Calculated properties

Task: estimate the SCAN result for O3-CoNaO₂ (space group R-3m) (at a pressure of 20 GPa).
Answer: directional harmonic mean hole mass ⟨1/mh*⟩⁻¹ 3.002 m_e

Q: What does PBEsol give for tetragonal Fe₂BaAs₂ ((001) biaxial strain, ε = +1%)?
A: The out-of-plane strain ε⊥ for the (001) orientation is -1.333 %.

Q: What does PBEsol give for rutile-type CaBr2 (space group P42/mnm) (+1% uniaxial strain along [110])?
A: The static εr is 8.

Q: What does LDA give for Fe3RhN (space group Pm-3m) (+1.6% biaxial strain in the (111) plane)?
A: The net magnetization is 1.4 μB/atom.
Measurements on unstrained Fe3RhN (Pm-3m) find a net moment of 1.66 μB/atom (from the saturation magnetisation).

Q: What does PBEsol give for MnP-type CrP (space group Pnma) ((001) biaxial strain, ε = +0.75%)?
A: The largest P–ligand distance in the first coordination shell is 2.579 Å and the out-of-plane strain ε⊥ for the (001) orientation is -0.478 %.

Task: estimate the LDA result for Mo₂S₃Te (space group P3m1) (-1.5% axial strain in the [0001] direction).
Answer: mean atomic volume 18 A^3/atom

Q: What does HSE06 give for SiGe (space group R-3m)?
A: The calculated energy gap is 1.0 eV.
As measured, Si0.5Ge0.5 (alloy, amorphous) has an optical gap of 1.45 eV (film, hydrogenated a-Si,Ge:H, about 50 at.% Ge, glow discharge, Tauc plot).

Q: What does CHGNet 0.3.0 (machine-learned potential) give for Ti₄CN₃ (space group Cmmm) ((001) biaxial strain, ε = -1%)?
A: The E_strained − E_unstrained is 2.012 meV atom⁻¹ and the average in-plane stress (tensile positive) is -3.301 GPa.

Q: What does PBE give for Mo₂WZrN₄ (space group P-3m1)?
A: The DOS within ~0.2 eV of EF is 0.387 states/eV per atom.

Task: estimate the MACE-MPA-0 (machine-learned potential) result for fluorite-type BaF₂.
Answer: mean atomic volume 21 A^3/atom
In the lab, it shows a volume of 19.86 Å³/atom (diffraction).

Task: estimate the PBEsol result for a sheet of WS2 (+2% biaxial strain in its plane).
Answer: calculated energy gap 1.5 eV

Q: What does PBEsol give for PbTeO3 (space group P21/m) (-2% uniaxial strain along [010]) (remark: doubtful)?
A: The electron band mass is 0.72 m_e.